DFT results

DFT (r2SCAN) predicts that HfAu2Zn8 in Immm has a hafnium 5d occupation number per atom of 4.1, a centre of gravity of the occupied Hf 5d states with respect to the Fermi energy of -2.42 eV, a gold 5d occupation number per atom of 9.7, a centre of gravity of the occupied Au 5d states with respect to the Fermi energy of -5.23 eV, a zinc 3d occupation number per atom of 10 and a centre of gravity of the occupied Zn 3d states with respect to the Fermi energy of -7.81 eV.

DFT (r2SCAN) predicts that NaBi2SbO6 in R3, No. 146 has a size of the Sb NMR quadrupolar coupling C_Q of 25.4 MHz and a Sb NQR frequency ν_NQR (highest line) of 7.61 MHz.

r2SCAN+U gives K4Cu3(HAsO4)2(AsO4)2 in P21/c, No. 14 a max. atomic-sphere spin moment m_s of 0.73 μ_B, a splitting between spin-up and spin-down bands averaged over the top 1 eV of filled states of 0.009 eV, an average spin splitting in the lowest 1 eV of unoccupied states of 0.003 eV and an energy difference E_non-AM − E_AM between the most stable non-altermagnetic and altermagnetic orders of 0.0 meV per magnetic atom.

r2SCAN+rVV10 gives C4H14Cl4HgN2 in P21/c, No. 14 a volume per atom of 10.7 Å3/atom. Measurements on C4H14Cl4HgN2 (P21/c) find a volume of 10.93 Å³/atom (293 K, diffraction).

r2SCAN+U gives NiAl2GeO6 in R3, No. 146 a CBM effective mass of 14.00 m_0.

r2SCAN+rVV10 predicts that Sr2RhGa in R3m, No. 160 has a Drude plasma frequency of 3.75 eV, an RMS Fermi velocity of 5.20 ×10⁵ m/s, a resistivity–mean free path product (ρλ) of 19.0 ×10⁻¹⁶ Ω m², a minimum unscreened plasma frequency of 3.03 eV, a maximum plasma energy ħω_p of 4.07 eV and a ρ × λ (best axis) of 17.1 ×10⁻¹⁶ Ω m².

hybrid DFT (HSE06) predicts that CsBiGeCl6 in P312, No. 149 has a calculated smallest direct band-gap energy E_g,dir of 4.07 eV, a calculated SOC-corrected band gap of 3.21 eV and a calculated direct band gap with SOC of 3.23 eV.

DFT (r2SCAN) predicts that Ga2CrPuO8 in Cmmm, No. 65 has a shortest Cr–O distance of 1.88 angstrom, a shortest Ga–O distance of 1.97 angstrom and a shortest Pu–O distance of 2.03 angstrom.